First-principles data

| compound | space group | system | theory | volume per atom [Å³ per atom] | measured |
|---|---|---|---|---|---|
| pyrite-type SiN2 | - | - | PET-OMAD-S+D3(BJ) (machine-learned potential) | 7.2 | - |
| MgHg3Se3Te | Pmm2 | - | PBEsol | 23.7 | - |
| Mg3N2 | P-3m1 | - | PET-OMAD-S (machine-learned potential) | 11.5 | - |
| CsSrBi | P4/nmm | - | LDA | 45.9 | - |
| Cr3 Ni1 | Pm-3n | - | r2SCAN+rVV10 | 10.9 | - |
| high quartz (SiO2) | - | - | r2SCAN | 13.6 | volume = 13.23 Å³/atom (diffraction) |
| Au2 Cu1 Sn4 | C2/m | at 2 GPa | PET-OMAD-S (machine-learned potential) | 21.5 | - |
| Cu5 Ni2 Ru1 | C2/m | - | MACE-MPA-0 (machine-learned potential) | 12.0 | - |
| ordered Cd0.5Hg0.5Se0.875Te0.125 | Pmm2 | - | PET-OMat-S (machine-learned potential) | 31.1 | - |
| C14H8Se2 | Pbca | at 4 GPa | r2SCAN+rVV10 | 9.4 | C14H8Se2 (Pbca) at ambient pressure: volume = 11.95 Å³/atom (293 K, diffraction) |
| ordered GaTe0.5S0.5 | P-3m1 | uniaxial strain ∥ [1-100]: +0.8% | MACE-MPA-0+D3(BJ) (machine-learned potential) | 25.8 | - |
| Ga1 O4 Os1 | P2_1/c | - | r2SCAN | 10.4 | - |